How well do first-principles methods describe DyBi2O4Cl (P4/mmm)?

Volume. Calculations give 16.7 Å³/atom with DFT (r2SCAN), 17.32 Å³/atom with DFT-PBE, 17.32 Å³/atom with MACE-MPA-0 (machine-learned potential), 16.57 Å³/atom with r2SCANh, 17.23 Å³/atom with SevenNet-l3i5 (machine-learned potential), 16.68 Å³/atom with hybrid DFT (HSE06) and 16.44 Å³/atom with r2SCAN+rVV10. Measurements give 16.52 Å³/atom (diffraction).

Lattice constant c. Calculations give 9.1 Å with DFT-PBE. Measurements give 8.893 Å (diffraction).

Lattice constant a. Calculations give 3.903 Å with DFT-PBE. Experiment gives 3.855 Å (diffraction).